When Sn3N4 (Fd-3m) is measured, the bulk modulus is 158 GPa (powder, high-pressure X-ray diffraction in argon). We ran DFT-r2SCAN on spinel tin(IV) nitride (Fd-3m, no. 227) and found that its compression modulus is 187 GPa.

We ran r²SCAN+U on HfNi₂O₅ (R-3m, no. 166) and found that its atomic volume is 11.8 Å3/atom.